First-principles data

[HSE] Pd2ZrCeSb2 in C2/m, No. 12, uniaxial strain ∥ [11-20]: +1.5%: net moment = 0.01 μB per atom
[LDA] Heusler GaMnCo2 in Fm-3m, No. 225, uniaxial strain ∥ [110]: +0.8%: net moment = 1.02 μB per atom [experiment: unstrained GaMnCo2 (L21 full Heusler, Fm-3m): saturation moment per atom = 1 μB (single crystal, SQUID magnetometry)]
[MS2] CoNbSi in F-43m, No. 216, keeping the VCoSi lattice: net moment = 0.00 μB per atom
[LDA (VWN)] Au2Ti in I4/mmm, No. 139: net moment = 0.00 μB per atom
[r2SCAN+D3(BJ)-ATM] α-VSr2O4, (100) plane strained biaxially by +0.8%: net moment = 0.14 μB per atom
[HSE] Gd3AlC in Pm-3m: net moment = 4.24 μB per atom
[PBEsol+SOC] CuCrSe2 in R3m, at 15 GPa: net moment = 0.73 μB per atom
[HSE] MnAg2AuS4 in I-42m, +1% biaxial strain in the (001) plane: net moment = 0.25 μB per atom
[LDA] L21 GaMnFe2 (remark: not the ground state): net moment = 0.51 μB per atom
[HSE] L12 AlNi3, (001) plane strained biaxially by +0.8%: net moment = 0.30 μB per atom [experiment: unstrained AlNi3 (L12, Pm-3m): saturation moment per atom = 0.0575 μB]
[WC] Al3VZr2 in R-3m, No. 166: net moment = 0.03 μB per atom
[r²SCAN] AlTiIrW in F-43m, No. 216, keeping the NbIrTiAl lattice: net moment = 0.46 μB per atom